DFT results

| Compound | Space group | Theory | Remark | Volume [Å³/atom] | experiment |
|---|---|---|---|---|---|
| α-CuSCN | - | B3LYP | - | 18 | volume 16.53 Å³/atom (diffraction) |
| pyrite-type RuS2 | No. 205 | DFT-HSE06 | - | 15 | volume 14.72 Å³/atom (diffraction) |
| La3LuSe6 (lanthanum lutetium selenide) | No. 58 | vdW-DF-cx | - | 26 | volume 26.68 Å³/atom (193 K, diffraction) |
| intermetallic YGa2 | No. 191 | PBE+D3 | - | 20 | volume 21.05 Å³/atom (diffraction) |
| rock-salt NaBr | - | DFT-r2SCAN | - | 26 | volume 26.64 Å³/atom (diffraction) |
| chalcopyrite CdSnP2 | I-42d | r2SCAN+D3 | - | 25 | - |
| BaMnF4 | Cmc21 | vdW-DF-cx | - | 16 | volume 15.93 Å³/atom (245 K, diffraction) |
| brannerite-type MgV2O6 | - | vdW-DF2 | it relaxed far from the starting structure | 14 | volume 11.28 Å³/atom (diffraction) |